Computed values

| compound | symmetry | system | functional | remark | result | experiment |
|---|---|---|---|---|---|---|
| Zr₃MnNi₂Ge₆ | Immm | - | PBE | - | highest spin magnetic moment among all atomic sites 1.630 μ_B | - |
| WReSe₃Te | Imm2 | - | PBE | - | highest spin magnetic moment among all atomic sites 0.534 μ_B | - |
| beta-MnO2 | P42/mnm | - | HSE06 | - | highest spin magnetic moment among all atomic sites 2.515 μ_B | ordered moment = 2.34 μB (rutile, for Mn, neutron scattering) |
| BiFeO₃ | P4mm | -0.8% equibiaxial strain in (001) | rev-vdW-DF2 | - | highest spin magnetic moment among all atomic sites 3.648 μ_B; ΔE vs. the undeformed cell 1.198 meV/atom; mean in-plane stress (negative in compression) -1.708 GPa | unstrained BiFeO3 (R3c): ordered moment = 3.75 μB (for Fe) |
| Sr₃RuMnO₇ | I4mm | - | PBE+U | - | highest spin magnetic moment among all atomic sites 3.470 μ_B | - |
| LiCrGe3O8 | Pc | - | PBE+U | - | highest spin magnetic moment among all atomic sites 2.910 μ_B | - |
| CdMnTe₂ | Cmmm | -2% equibiaxial strain in (100) | PBE | - | highest spin magnetic moment among all atomic sites 4.048 μ_B; ΔE vs. the undeformed cell 6.281 meV/atom; mean in-plane stress (negative in compression) -1.741 GPa | - |
| Cs₂Ru₂Fe₂O₇ | P1̄ | - | PBE+U | - | highest spin magnetic moment among all atomic sites 4.040 μ_B | - |
| VSnS₄ | P3m1 | +0.5% equibiaxial strain in (0001) | PBE+D3(BJ) | - | highest spin magnetic moment among all atomic sites 1.117 μ_B; ΔE vs. the undeformed cell 0.400 meV/atom; mean in-plane stress (negative in compression) 0.715 GPa | - |
| MgFeO₂ | Pmmm | +0.5% equibiaxial strain in (001) | LDA | - | highest spin magnetic moment among all atomic sites 3.263 μ_B; ΔE vs. the undeformed cell 0.374 meV/atom; mean in-plane stress (negative in compression) 1.726 GPa | - |
| rutile CoF₂ | - | +1.6% equibiaxial strain in (001) | PW91+U | - | highest spin magnetic moment among all atomic sites 2.745 μ_B | unstrained CoF2 (rutile, P42/mnm): ordered moment = 2.57 μB (powder, for Co, neutron diffraction) |
| wolframite NiWO₄ | - | uniaxially strained by +2% along [100] | r2SCAN | not the ground state | highest spin magnetic moment among all atomic sites 1.651 μ_B; ΔE vs. the undeformed cell 2.163 meV/atom; stress along the uniaxial loading direction (positive for tension) 3.300 GPa | NiWO4 (P2/c): ordered moment = 2.25 μB (for Ni, by neutron diffraction, on a single crystal) |